DFT results

| Formula | Space group | Case | experimental value | Theory | Remark | Result |
|---|---|---|---|---|---|---|
| Be1 Cu1 Ga1 Se3 | Cm | - | - | r2SCAN | - | net magnetization 0.00 Bohr magnetons per atom |
| Fe1 Ge1 Sc1 Se5 | Cmc21 | - | - | r2SCAN+rVV10 | - | density 4.72 g/cc; energy relative to competing phases 59 meV/atom; atomisation energy per atom 4.13 eV atom⁻¹ |
| BaTiS3 (barium titanium trisulfide) | Cmc21 | - | - | r2SCANh | - | net magnetization 0.00 Bohr magnetons per atom |
| Fe4 In2 O9(0001) slab | P-3c1 | - | - | r2SCAN | - | E_vac − E_VBM 4.85 eV |
| Ge1 O4 Ti1 | Cmmm | - | - | AFQMC on the volume (with the RPA's size correction) | - | AFQMC atomic volume 9.87 Å3/atom; AFQMC volume correction -0.1 %; B0 (AFQMC) 235 GPa |
| Y2O3 (yttrium sesquioxide) | R-3c | no spin | Y2O3 (Ia-3): volume = 14.91 Å³/atom (diffraction) | r2SCAN | - | average volume per atom 14.6 Å3/atom |
| O4 Re1 Sr2 | I4/m | - | - | HSE06 | - | E_f -2.35 eV atom⁻¹ |
| Al2 Co3 Mn3 Y4 | P-6m2 | - | - | r2SCAN | - | density 5.72 g/cc; energy relative to competing phases 87 meV/atom; atomisation energy per atom 4.16 eV atom⁻¹; electronic density of states at the Fermi level N(EF) 0.61 per eV per atom |
| Ir3 Si4 W1 | R3 | - | - | r2SCAN | - | density 12.80 g/cc; energy relative to competing phases 220 meV/atom; atomisation energy per atom 6.40 eV atom⁻¹; electronic density of states at the Fermi level N(EF) 0.46 per eV per atom |
| Fe9 Si1(310) slab | I41/a | - | - | r2SCAN | - | surface energy γ 2.49 J m⁻² |
| Ta1 W7 | P4/mmm | - | - | r2SCAN | - | E_f -0.05 eV atom⁻¹ |
| As2 O6 V1 | P-31m | - | - | r2SCAN+U | - | shear modulus G 101 GPa; modulus of elasticity in tension 251 GPa |
| As3 Ba1 La3 S1 | Cmcm | - | - | r2SCAN | - | net magnetization 0.00 Bohr magnetons per atom |
| Ba1 Ta3 Zn5 | P2/c | - | - | r2SCAN | - | density 9.53 g/cc; energy relative to competing phases 78 meV/atom; atomisation energy per atom 3.79 eV atom⁻¹; electronic density of states at the Fermi level N(EF) 0.65 per eV per atom |
| GeSbSe4 | C2/m | - | - | r2SCAN+rVV10 | - | density 4.50 g/cc; energy relative to competing phases 134 meV/atom; atomisation energy per atom 3.08 eV atom⁻¹ |
| NaCa2Se | P4/nmm | - | - | r2SCAN | - | average volume per atom 33.5 Å3/atom |
| Cr4Si3 | C2/m | - | - | r2SCAN | - | density 5.63 g/cc; energy relative to competing phases 37 meV/atom; atomisation energy per atom 4.18 eV atom⁻¹; electronic density of states at the Fermi level N(EF) 0.46 per eV per atom |
| CaMo3P | P-6m2 | - | - | r2SCAN | - | density 6.28 g/cc; energy relative to competing phases 106 meV/atom; atomisation energy per atom 4.91 eV atom⁻¹; electronic density of states at the Fermi level N(EF) 0.42 per eV per atom |
| AgGeSiTe4 | P21/c | - | - | r2SCAN+rVV10 | - | average volume per atom 30.5 Å3/atom |
| Ca2 Cd1 Mg3 Ni1 S7 | R-3m | - | - | r2SCAN | - | shear modulus G 46 GPa; modulus of elasticity in tension 116 GPa |
| Mn2 Sc1 Ti4 | I4/mmm | - | - | r2SCAN | - | maximum magnetic moment on an individual atom 3.40 μB; magnetization 0.00 T; abs(P(EF)) 0.00 %; magnetic energy difference ΔE = E_other − EFM (lowest-energy other order) -35 meV per magnetic atom |
| C2 Fe1 Ni1 Tb2 | P42/mnm | - | - | r2SCAN | 4f moments left out | net magnetization 0.00 Bohr magnetons per atom |
| LiTmTa5 | P4mm | - | - | r2SCAN | - | density 12.92 g/cc; energy relative to competing phases 140 meV/atom; electronic density of states at the Fermi level N(EF) 1.10 per eV per atom |
| S6 Sb1 Sc1 Sn2 | P21 | - | - | HSE06+D3 | - | E_f -0.89 eV atom⁻¹ |